{"compound": "O₂SbY₂", "space_group": "I4/mmm", "method": "DFT (PBEsol)", "remark": "without LO-TO splitting", "ω_max(Γ) [cm^-1]": 545}
{"compound": "scandium rubidium oxide ScRbO₂", "space_group": "R3̄m", "measured": "ScRbO2 (P63/mmc): volume 14.63 Å³/atom (diffraction)", "method": "PET-OMAD-S (machine-learned potential)", "V/N [Å³ per atom]": 16.3}
{"compound": "Bi2SSeTe", "space_group": "P21/m", "method": "DFT-LDA", "frequency of the lowest Γ-point optical mode (negative values denote imaginary frequencies) [cm^-1]": 42.52}
{"compound": "intermetallic BaSr₃Al₈", "space_group": "P3m1", "method": "DFT-LDA", "density of electronic states g(E) within roughly 0.4 eV on either side of the Fermi level [states/eV per atom]": 0.518}
{"compound": "intermetallic MoGa₂Al", "space_group": "I4/mmm", "method": "PET-OMat-S (machine-learned potential)", "c11 [GPa]": 136.5, "c12 [GPa]": 166.3, "c13 [GPa]": 72.45, "c33 [GPa]": 216.4, "c44 [GPa]": 52.03}
{"compound": "lanthanum manganese ruthenium phosphide LaMnRuP₂", "space_group": "I4̄m2", "method": "DFT (PBEsol)", "V/N [Å³ per atom]": 16.2}
{"compound": "lutetium gallium aluminum nitride Lu₃GaAlN₅", "space_group": "I4mm", "method": "hybrid DFT (HSE06)", "calculated band gap E_g [eV]": 1.20}
{"compound": "GeHf₃O₈", "space_group": "I4̄2m", "method": "hybrid DFT (HSE06)", "frequency of the lowest Γ-point optical mode (negative values denote imaginary frequencies) [cm^-1]": 85.53}
{"compound": "HfNi4Ga", "space_group": "Cmmm", "method": "hybrid DFT (HSE06)", "frequency of the lowest Γ-point optical mode (negative values denote imaginary frequencies) [cm^-1]": 32.98}
{"compound": "yttrium scandium carbide Y₅ScC₄", "space_group": "C2/m", "method": "DFT (r2SCAN)", "V/N [Å³ per atom]": 20.4}
{"compound": "Au4Sc", "space_group": "I4/m", "method": "DFT (r2SCAN)", "bulk resistivity at room temperature [μΩ cm]": 11.1}
{"compound": "AgHg2InS4", "space_group": "I-42m", "method": "DFT (r2SCAN)", "calculated band gap E_g [eV]": 0.25}
{"compound": "cesium potassium chloride CsK₄Cl₅", "space_group": "Immm", "method": "DD-RSH-CAM+SOC", "calculated band gap E_g [eV]": 8.74}
{"compound": "1T-Te₂Zr", "method": "rVV10", "V/N [Å³ per atom]": 31.3}
{"compound": "HfCu4Zn", "space_group": "F-43m", "method": "HISS+SOC", "isotropic Poisson ratio (VRH)": 0.276, "polycrystalline longitudinal sound velocity [km/s]": 4.812, "speed of sound (shear waves, polycrystal) [km/s]": 2.678, "Debye temperature from elastic constants [K]": 371.4}
{"compound": "CrB-type SiY", "system": "under biaxial strain of +3% in the (100) plane", "method": "DFT (PBEsol)", "remark": "without LO-TO splitting", "ω_max(Γ) [cm^-1]": 310}
{"compound": "VNi2Ga", "space_group": "Fm-3m", "method": "DFT (r2SCAN)", "remark": "without LO-TO splitting", "ω_max(Γ) [cm^-1]": 228}
{"compound": "magnesium zinc thallium fluoride MgZnTl₂F₆", "space_group": "Fm3̄m", "method": "N12", "calculated band gap E_g [eV]": 4.23}
{"compound": "rubidium aluminum sulfide RbAlS₂", "space_group": "Ama2", "method": "DFT (r2SCAN)", "E_f [eV per atom]": -1.51}
{"compound": "silver titanium fluoride Ag₂TiF₆", "space_group": "P3̄1m", "method": "TASK", "calculated band gap E_g [eV]": 3.25}
{"compound": "Ag₂Ba₂S₄Sc₂SeTe", "space_group": "Amm2", "method": "DFT (PBEsol)", "maximum zone-centre vibrational frequency of the computational cell [cm^-1]": 292.7}
{"compound": "Y2ZrInN", "space_group": "P4/mmm", "method": "r2SCAN+rVV10", "V/N [Å³ per atom]": 20.7}
{"compound": "MgNOSc", "space_group": "Pmma", "method": "HSE06+BSE", "lowest direct exciton binding energy [eV]": 0.427, "energy of the lowest optically active exciton [eV]": 3.117, "BSE refractive index at 589 nm": 2.268}
{"compound": "ORb₆Te₂", "space_group": "P3̄m1", "method": "DFT (r2SCAN)", "frequency of the lowest Γ-point optical mode (negative values denote imaginary frequencies) [cm^-1]": 26.22, "mean high-frequency relative permittivity": 3.706, "directionally averaged long-wavelength refractive index": 1.925}